Compound & Symmetry & System & expt. & Theory & Remark & Result \\
\hline
Ge3IrLa & No. 107 & under an applied pressure of 4 GPa & - & PBE & - & lowest ω_opt(Γ) (< 0 if imaginary) 93.33 1/cm \\
Ge5SiN8 & I-4 & - & - & PBE & - & computed bandgap 2.30 eV \\
wurtzite InAs & P63mc & +0.5% biaxial strain in the (0001) plane & - & PBEsol & - & lowest ω_opt(Γ) (< 0 if imaginary) 38.08 1/cm \\
AlCuSe4Si & No. 82 & (001)-plane biaxial strain: -1.5% & - & PET-OMat-S (machine-learned potential) & without LO-TO splitting & highest Γ-point phonon frequency 409 1/cm \\
Ge4S2SeTe & Pm & - & - & r2SCAN & doubtful: it includes the strain energy of another functional's geometry & ΔH_f -0.15 eV per atom \\
In3Ga2Al3P8 & Cm & +1.5% biaxial strain in the (001) plane, other dimensions held & - & r2SCAN & - & average nearest-neighbor distance ⟨d_NN⟩ 2.414 Å; distance from aluminum to the closest atom in its first coordination shell 2.365 Å; d_max from Al to its first coordination shell 2.446 Å \\
ReS2Se2Ta & No. 156 & - & - & rev-vdW-DF2 & - & ΔH_f -0.64 eV per atom \\
BaO6PbZr2 & No. 25 & uniaxial [100] strain of -1.2% & - & LDA & - & electron effective mass m* 0.65 mₑ \\
MoSe8W3 & No. 44 & - & - & rVV10 & - & orientationally averaged effective hole mass (harmonic average) 0.930 mₑ \\
Pt2S8SnTa & No. 10 & in the TaSnPt2Se8 lattice & - & rev-vdW-DF2 & - & near-Fermi-level density of states (DOS, window half-width ≈ 0.4 eV) 0.485 states/eV per atom \\
L12 MnPt3 & Pm-3m & - & ordered moment 3.72 μB (for Mn, Mn site, incompletely ordered alloy, polarized neutron diffraction) & r2SCAN & - & near-Fermi-level density of states (DOS, window half-width ≈ 0.2 eV) 0.716 states/eV per atom; ⟨v_F⟩ 4.739 10⁵ m/s; spin polarisation of the electronic states near the Fermi level 21.11 %; max. atomic spin moment m_s 4.045 μB \\
GeSi3C3Sn & P3m1 & +2% biaxial strain in the (0001) plane & - & LDA & - & near-Fermi-level density of states (DOS, window half-width ≈ 0.4 eV) 0.133 states/eV per atom \\
O9Pb3Ti2Zr & No. 6 & [100], [010] shear strain component = +1.5% & - & r2SCAN & doubtful & electron effective mass m* 1.10 mₑ \\
Au3Ge & No. 225 & under an applied pressure of 10 GPa & - & PBEsol & - & near-Fermi-level density of states (DOS, window half-width ≈ 0.2 eV) 0.171 states/eV per atom; ⟨v_F⟩ 12.33 10⁵ m/s \\
Mg5S4Se & No. 44 & - & - & r2SCAN & - & mass density 2.348 g/cm³; average nearest-neighbor distance ⟨d_NN⟩ 2.458 Å; unit cell dimension a 4.037 Å; lattice parameter b 20.20 Å; cell parameter along the c axis 5.702 Å; average nearest-neighbor distance at the 4-coordinate Mg site 2.473 Å \\
PtZnSeTe & P4/mmm & -2.4% uniaxial strain along [110] & - & r2SCAN & doubtful & elastic strain energy 7.542 meV per atom \\
Hf2Pd & No. 225 & - & - & PET-MAD-S 1.6 (machine-learned potential) & - & lowest ω_opt(Γ) (< 0 if imaginary) 149.9 1/cm \\
SrGaGeH & P3m1 & -2% biaxial strain in the (10-10) plane & - & r2SCAN & - & computed bandgap 0.76 eV \\
beta-iron monoboride & - & (001)-plane biaxial strain: +2% & - & PBE & - & d_max from B to its first coordination shell 1.808 Å; out-of-plane strain normal to (001) -1.409 % \\
HfTaSi2 & R-3m & +2% uniaxial strain along [11-20], other dimensions held & - & LDA (VWN) & - & computed bandgap 0.00 eV \\
2H-silicon carbide & - & [0001], [1-100] shear strain component = +1.12% & unstrained SiC (2H, P63mc): band gap 3.3 eV (indirect) & GW (G0W0 from PBE) & - & computed bandgap 3.11 eV \\
O5TaV & No. 107 & under an applied pressure of 4 GPa & - & PBE & - & computed bandgap 0.27 eV \\
B2CoFe & No. 31 & (010)-plane biaxial strain: -1% & - & PBE & - & d_max from Fe to its first coordination shell 2.155 Å; out-of-plane strain normal to (010) 1.206 % \\
Sr2BrI3 & P3m1 & - & - & SevenNet-l3i5+D3(BJ) (machine-learned potential) & - & ΔH_f -2.09 eV per atom \\
AsGa4PSb2 & No. 6 & uniaxial [100] strain of +1.2% & - & PBE+D3 & - & atomic volume 26.0 Å^3/atom \\
C2ErNb & No. 166 & - & - & LDA (VWN) & - & Fermi-level density of states 2.666 states/eV per atom; ⟨v_F⟩ 0.666 10⁵ m/s; spin polarisation of the electronic states near the Fermi level -92.55 %; max. atomic spin moment m_s 2.725 μB \\
rock-salt AgCl & Fm-3m & - & volume 21.33 Å³/atom (diffraction) & PBE & - & atomic volume 22.0 Å^3/atom \\
CdBe4S5 & R3m & - & - & PW91 & - & electron effective mass m* 0.61 mₑ \\
B2Co2La & No. 139 & (001)-plane biaxial strain: +0.8% & unstrained B2Co2La (I4/mmm): band gap 0 eV (metallic, no gap) & PBEsol & - & computed bandgap 0.00 eV \\
bismuth oxyselenide (Bi2O2Se) & No. 139 & uniaxial [001] strain of -4.5% & unstrained Bi2O2Se (I4/mmm): volume 18.49 Å³/atom (diffraction) & PET-OMAD-S (machine-learned potential) & - & atomic volume 17.7 Å^3/atom \\
alpha-silicon nitride & - & (10-10)-plane biaxial strain: +2.4%, cell clamped out of plane & unstrained Si3N4 (P31c): optical gap 5.6 eV (powder, diffuse reflectance edge) & HSE06@PBE & - & computed smallest valence-to-conduction band gap at the same k-point 5.922 eV \\
LiMg2Pt & No. 225 & - & - & revPBE & without LO-TO splitting & highest Γ-point phonon frequency 352 1/cm \\